Simulation summary

Calculations on Nb₅CN₄ (I4/m) with PBE yield a density of states within about 0.4 eV of the Fermi energy of 0.412 states/eV per atom.

With PBE, we obtain for a neutral C vacancy (site 1 of 2) in Ge3C (P3m1) (32-atom cell) a density of states within about 0.4 eV of the Fermi energy of 0.194 states/eV per atom.

Measurements on Li (Im-3m) find a plasma energy of 6.4 eV (Drude fit to optical data). Calculations on hcp elemental lithium (P6₃/mmc) with PBEsol yield a density of states within about 0.4 eV of the Fermi energy of 0.460 states/eV per atom, a directionally averaged bare plasma frequency of 6.541 eV, an in-plane Drude plasma frequency of 6.482 eV, a c-axis Drude plasma frequency of 6.659 eV, a bulk resistivity × MFP, directional mean of 9.649 10⁻¹⁶ Ω m² and a resistivity–mean free path product in the basal plane of 9.710 10⁻¹⁶ Ω m².

With PBE, we obtain for L12 LaPb₃ (Pm-3m) a density of states within about 0.4 eV of the Fermi energy of 0.641 states/eV per atom, a directionally averaged bare plasma frequency of 6.349 eV and a bulk resistivity × MFP, directional mean of 10.62 10⁻¹⁶ Ω m².

In the lab, HfN (Fm-3m) shows a plasma energy of 8.01 eV (film, 295 K, Drude-Lorentz fit to published optical spectra). Calculations on HfN (Immm) with PBEsol yield a density of states within about 0.4 eV of the Fermi energy of 0.295 states/eV per atom, a directionally averaged bare plasma frequency of 9.370 eV and a bulk resistivity × MFP, directional mean of 6.448 10⁻¹⁶ Ω m².

With r²SCAN, we obtain for Pb substituting for Mo in Mo (Im-3m) (1 in 32) a density of states within about 0.4 eV of the Fermi energy of 0.571 states/eV per atom.

Calculations on Al at the Si position in ZnSiSb₂ (R3m) (1/13 substitution) with r²SCAN yield a density of states within about 0.4 eV of the Fermi energy of 0.182 states/eV per atom.

With PBEsol, we obtain for HgBa₂CuO₄ (P4/mmm) (remark: doubtful) a density of states within about 0.4 eV of the Fermi energy of 0.100 states/eV per atom.

With PBEsol, we obtain for L12 PtAu3 (Pm-3m) (remark: doubtful) a density of states within about 0.4 eV of the Fermi energy of 0.439 states/eV per atom and an enthalpy of mixing ΔH_mix with respect to pure Fm-3m platinum and Fm-3m gold of 49.50 meV atom⁻¹.

With PBE, we obtain for Zr₆CoGa₂ (P-62m) a density of states within about 0.4 eV of the Fermi energy of 1.034 states/eV per atom.

With SCC-DFTB (tight binding), we obtain for a neutral Ag interstitial in 4H-metallic silver (cell size N_atoms = 36) a density of states within about 0.4 eV of the Fermi energy of 0.314 states/eV per atom.

Calculations on a neutral Mg vacancy (next to 2 Ag and 10 Mg) in Mg14AgSb (P-6m2) (32-atom cell) with MS2 yield a density of states within about 0.4 eV of the Fermi energy of 0.385 states/eV per atom.

With LDA, we obtain for Sn₂Si₅C (P-42m) a density of states within about 0.4 eV of the Fermi energy of 0.331 states/eV per atom.

Calculations on TiTaAlC (P-3m1) with r²SCAN yield a density of states within about 0.4 eV of the Fermi energy of 0.305 states/eV per atom.

With revPBE, we obtain for ZrTiInC (P-6m2) a density of states within about 0.4 eV of the Fermi energy of 0.356 states/eV per atom.

With LDA, we obtain for TiNbAl₆ (C2/m) a density of states within about 0.4 eV of the Fermi energy of 0.316 states/eV per atom.